crystal	symmetry	case	experiment	functional	remark	result
cubic manganese ditelluride	Fd-3m	-	-	HSE06	-	theoretical band-gap energy 0.00 eV
chromium gallium carbide MAX phase	-	-	-	PBEsol	-	D(E) averaged from about 0.2 eV below to about 0.2 eV above EF 0.821 states/eV per atom
cubic AlMnNbPt	F-43m	-	-	r2SCAN	doubtful: the cell is unstable against strain in DFT	Hill-averaged shear modulus GH 21.20 GPa; Young's modulus E in the Hill approximation 60.70 GPa; C11 147.3 GPa; C12 147.0 GPa; C44 69.94 GPa; VRH Poisson's ratio 0.431
orthorhombic Al3InPSb3	Pmm2	-	-	MACE-MPA-0 (machine-learned potential)	-	bulk modulus B 56 GPa
rhombohedral BaFeO6Sc2	R-3	-	-	LDA	-	D(E) averaged from about 0.2 eV below to about 0.2 eV above EF 0.568 states/eV per atom; spin polarization ratio near the Fermi energy -100 %; maximum site-projected spin moment 1.593 μB
cubic AsCoPt	F-43m	-	-	WC	-	formation energy per atom -0.08 eV/atom
monoclinic Ni6Pd3Pt	Cm	ordered Cm structure with 41% unlike-atom pairs	-	HISS	-	theoretical band-gap energy 0.00 eV
Chevrel-phase Mo3Te4	-	-	volume = 24.94 Å³/atom (293 K, diffraction)	r2SCAN	-	cell volume per atom 26.4 Å³/atom
SiTe3	P4/mmm	-	-	PBEsol	-	C44 2.61 GPa; VRH Poisson's ratio 0.379
monoclinic LaO7Si2Y	C2	ordered C2 structure with 100% unlike-atom pairs	-	HSE06	-	unit-cell edge length a 7.069 Å; lattice constant b 9.173 Å; unit-cell parameter c 4.743 Å; density ρ 4.356 g/cm^3; nearest-neighbor distance averaged over all atoms 1.752 Å
tetragonal Bi4Cl2Ru	I4/m	-	-	rev-vdW-DF2	-	effective mass of electrons 0.83 m_e
orthorhombic Cs2S2Se	Cmc2_1	-1% [001] uniaxial strain	-	SOGGA11	doubtful: it relaxed to a cell whose proportions differ from the given one's by over 8%	energy difference ΔE with respect to the unstrained lattice 0.200 meV per atom; uniaxial stress σ (positive in tension) -0.061 GPa
monoclinic Al2Fe9Ga	C2/m	C2/m configuration	-	r2SCAN	doubtful: it includes the strain energy of another functional's geometry	E − E(Immm ordering) 0.161 meV per atom
tetragonal Al2As3Ga2N	P-4m2	+2.25% (001) biaxial strain	-	N12-SX	-	theoretical minimum direct band gap 1.457 eV; 50th-percentile optical transition energy 5.285 eV
orthorhombic xenon	Fmmm	-	Xe (solid, Fm-3m): band gap = 9.33 eV	GW (G0W0@PBEsol)	-	theoretical band-gap energy 9.50 eV
rhombohedral S2SeSn5Te2	R-3m	under an applied pressure of 6 GPa	-	TM	-	cell volume per atom 24.5 Å³/atom
trigonal CdPbSnTe3	P3m1	+3.6% (0001) biaxial strain	-	r2SCAN	-	cell volume per atom 32.7 Å³/atom
tetragonal Pt3Sc4Zn	P4/mmm	-1.6% (001) biaxial strain	-	r2SCAN	-	D(E) averaged from about 0.2 eV below to about 0.2 eV above EF 0.550 states/eV per atom; mean in-plane stress σ∥ (positive = tensile) -3.053 GPa
ZnB2O4	I4/m	-	-	PBEsol	-	formation energy per atom -2.07 eV/atom
T-gadolinium tantalate	-	-	-	r2SCAN	doubtful	mh* (harmonic average over directions) 2.087 m_e
tetragonal Ge5TaTi4	P4/mmm	-	-	r2SCAN	-	reflectivity at 589 nm 64.66 %; RI at 589 nm 2.735; extinction coefficient at 589 nm 4.123; extinction coefficient at 193 nm 2.773
hexagonal CaGaSn	P6_3/mmc	under an applied pressure of 3 GPa	-	PET-MAD-S 1.6 (machine-learned potential)	-	cell volume per atom 24.0 Å³/atom
vanadium(III) chloride	-	sheet	-	PBEsol	-	total magnetic moment per atom 0.50 μB/atom
monoclinic IIn2LiSe3	Cm	-	-	HSE06	-	unit-cell edge length a 14.02 Å; lattice constant b 4.146 Å; unit-cell parameter c 7.506 Å; density ρ 4.626 g/cm^3; nearest-neighbor distance averaged over all atoms 2.601 Å; conventional unit-cell parameter β 98.94 degrees